PET-OMAD-S (machine-learned potential) gives BAlN2 [Pca21] a cell volume per atom of 7.8 Å3/atom.
MACE-MPA-0 (machine-learned potential) gives ZrNb<sub>3</sub>C<sub>2</sub>P<sub>2</sub> [P3m1, no. 156] a cell volume per atom of 14.1 Å3/atom.
MS-B86bl predicts that FePd<sub>3</sub>B<sub>4</sub> [Pmm2, no. 25] (magnetic ordering: UUD) has a highest spin moment of any atom of 1.814 μ_B.
SevenNet-0 (machine-learned potential) predicts that ilmenite-type MnGeO3 [R-3] (-1% biaxial strain in the (0001) plane) has an E(ε) − E(0) of 2.325 meV/atom and an average in-plane stress (tensile positive) of -3.420 GPa.
MACE-MPA-0 (machine-learned potential) gives Cr<sub>4</sub>BC [I422, no. 97] a lowest zone-centre optic mode frequency (negative when imaginary) of -276.1 cm⁻¹.
Measurements on unstrained SnS2 (4-layer polytype, P63mc) find a band gap of 2.22 eV (optical absorption). DD-r2SCANH gives 4H-tin(IV) sulfide (uniaxially strained by +1% along [11-20]) a computed band-gap energy of 2.41 eV.
LDA predicts that C<sub>2</sub>Cl<sub>4</sub>N<sub>3</sub>P [Cmcm, no. 63] (under 0.5 GPa) has a harmonic mean of the directional hole effective masses of 1.242 m₀.
rev-vdW-DF2 gives Zr<sub>2</sub>Pt<sub>3</sub>SSe<sub>9</sub> [Cm, no. 8] a formation energy from the elements of -0.76 eV per atom.
PET-OMat-S (machine-learned potential) predicts that Pd9NiCu2 [P4/mmm] has a bulk elastic modulus of 163 GPa.
r2SCAN predicts that Pb2Hg2SSe3 [R3m] has a formation energy from the elements of -0.33 eV per atom.
SCAN+rVV10 gives GeSb<sub>4</sub>Se<sub>7</sub> [P-3m1, no. 164] (uniaxially strained by +1% along [1-100]) a cell volume per atom of 26.4 Å3/atom.
MACE-MPA-0 (machine-learned potential) gives RuCo<sub>4</sub>Ag<sub>3</sub> [Pmmm, no. 47] (remark: without LO-TO splitting) an ω<sub>max</sub>(Γ) of 206 cm⁻¹.
SCAN gives LuAgS<sub>2</sub> [I4<sub>1</sub>md, no. 109] a computed band-gap energy of 1.21 eV.
LDA predicts that KPbTa2O6 [Fm-3m] has a computed band-gap energy of 0.00 eV.
vdW-DF gives HgZn6Se7 [R3m] a harmonic mean of the directional hole effective masses of 0.314 m₀.
r2SCAN gives Mn<sub>3</sub>FeIr<sub>12</sub> [Im-3m, no. 229] a magnetic moment of 0.64 Bohr magnetons per atom.